DFT results

As measured, BiInS3 (Pnma) has a band gap of 1.3 eV (film, 500 nm, optical absorption). r²SCAN+rVV10 gives BiInS3 (Cmc21) a calculated band gap of 1.7 eV. DFT (LDA) gives ScWSi (30-31) (No. 189) a surface energy of 2.3 J/m2.